r2SCAN+rVV10 run on orthorhombic AgAuS in Cmcm, orthorhombic finished: magnetic moment = 0.00 μB per atom
DFT (r2SCAN) run on tetragonal LaPt2Ge2 in P4/nmm, tetragonal finished: shear modulus = 36 GPa, Young's modulus = 99 GPa
DFT (r2SCAN) run on trigonal Li6Ga2Pb in P-3m1, trigonal, no spin finished: bulk modulus = 35 GPa
r2SCAN+rVV10 run on rhombohedral Cs2Sn2Se2S3 in R3, rhombohedral finished: strongest infrared line = 342 cm⁻¹, strength of the strongest infrared line = 501 km/mol per formula unit, strength per volume of all the infrared lines = 4.61 km/mol per Å³, share of the strongest infrared line in the strength of all = 34 %, highest vibration at Γ, without the longitudinal shift = 351 cm⁻¹
hybrid DFT (HSE06) run on rhombohedral perovskite lanthanum gallate finished: theoretical least direct gap = 5.62 eV, density = 7.25 g/cm³, energy above competing phases = 12 meV/atom; vs lab value: LaGaO3 (orthorhombic perovskite, Pnma): band gap 4.4 eV; LaGaO3 (perovskite, Pnma): density 7.208 g/cm³ (from unit-cell volume)
DFT (r2SCAN) run on monoclinic V4O9 in Cm, monoclinic finished: formation energy = -2.49 eV per atom
DFT (r2SCAN) run on tetragonal Ba2CuO2Cl2 in I4/mmm, tetragonal finished: density = 5.24 g/cm³, energy above competing phases = 9 meV/atom, cohesive energy = 4.67 eV/atom
DFT (r2SCAN) run on orthorhombic CaSiN2 (calcium silicon nitride) in Pbca, orthorhombic finished: magnetic moment = 0.00 μB per atom
DFT (r2SCAN) run on triclinic Mn3Ga2O8 in P-1, triclinic (remark: the magnetic order is undecided) finished: largest atomic moment = 3.41 μB, magnetisation = 0.90 T, size of the spin polarisation at Fermi level = 100 %, lead of parallel spins over the best other order = 1 meV per magnetic atom
r2SCAN+rVV10 run on orthorhombic Sn2BrF3 in Cmcm, orthorhombic finished: formation energy = -2.05 eV per atom
DFT (r2SCAN) run on monoclinic Ni4PdPt in C2/m, monoclinic finished: magnetic moment = 0.66 μB per atom
DFT-PBE run on tetragonal RbICl in I4/mmm, tetragonal finished: magnetic moment = 0.00 μB per atom
DFT (r2SCAN) run on rhombohedral La2MgTiO6 (lanthanum magnesium titanate) in R-3, rhombohedral finished: volume = 12.1 Å³ per atom; vs lab value: La2MgTiO6 (P21/c): volume 12.10 Å³/atom (diffraction)
hybrid DFT (HSE06) run on rhombohedral TlRuO3 in R-3, rhombohedral finished: theoretical band gap = 1.98 eV
DFT (r2SCAN) run on rhombohedral LiFe4GaO8 in R3m, rhombohedral finished: magnetic moment = 0.71 μB per atom; vs lab value: Li0.5Fe2Ga0.5O4 (alloy): saturation moment per atom 0.4 μB (78 K, quenched from 900 °C)
DFT (r2SCAN) run on trigonal Na3YbF6 in P-31c, trigonal finished: formation energy = -3.39 eV per atom
r2SCAN0 run on verneite (Na2Ca3Al2F14) finished: formation energy = -3.98 eV per atom
DFT (r2SCAN) run on cubic VCo in Pm-3m, cubic finished: bulk modulus = 211 GPa
r2SCAN+U run on monoclinic MnVO4 in Cc, monoclinic finished: volume = 10.5 Å³ per atom
DFT-PBE run on tetragonal ErFe2B2 in I4/mmm, tetragonal finished: shear modulus = 88.3 GPa, Young's modulus = 214 GPa
hybrid DFT (HSE06) run on orthorhombic Mg(NH2)Br in C2221, orthorhombic finished: theoretical least direct gap = 5.40 eV
DFT (r2SCAN) run on tetragonal AgCuF3 in I4/mcm, tetragonal finished: largest atomic moment = 0.77 μB, magnetisation = 0.19 T, size of the spin polarisation at Fermi level = 100 %, lead of parallel spins over the best other order = 29 meV per magnetic atom
r2SCAN+U run on triclinic Li3Fe2O5 in P-1, triclinic (remark: the magnetic order is undecided) finished: largest atomic moment = 3.93 μB, magnetisation = 0.13 T, lead of parallel spins over the best other order = -34 meV per magnetic atom
DFT (r2SCAN) run on Na5GaGe2 in P21/m finished: electronic permittivity by r2SCAN = 11.90
r2SCAN+U run on hexagonal SrAcMnFeO6 in P63/mmc, hexagonal finished: formation energy = -2.71 eV per atom
RPBE run on LaY2Ge6 in P-4m2, compare: mixture finished: volume in RPBE = 22.96 Å³ per atom, formation energy in RPBE = -0.600 eV per atom
DFT (r2SCAN) run on Sr2InOsO6 in P21/c finished: spin polarisation of a current along its best direction = 0.0 %, largest altermagnetic splitting = 0.00 eV, mean altermagnetic splitting = 0.000 eV, lead of the best altermagnetic order over the best other = -1.8 meV per magnetic atom
DFT (r2SCAN) run on monoclinic LiB2F7 in C2/m, monoclinic finished: volume = 12.0 Å³ per atom
DFT-PBE run on monoclinic Na2PbO3 (sodium plumbate) in C2/m, monoclinic finished: theoretical least direct gap = 1.32 eV
r2SCAN+U run on monoclinic Mg3Ni2Ga2O8 in C2/m, monoclinic finished: density = 5.24 g/cm³
HSE06 with spin-orbit coupling run on cubic Na2CuSb in F-43m, cubic finished: excess of the least direct gap over the band gap with spin-orbit coupling in HSE06 = 0.00 eV
DFT (r2SCAN) run on tetragonal LiTlF4 in I41/a, tetragonal finished: density = 6.75 g/cm³, energy above competing phases = -35 meV/atom, cohesive energy = 3.63 eV/atom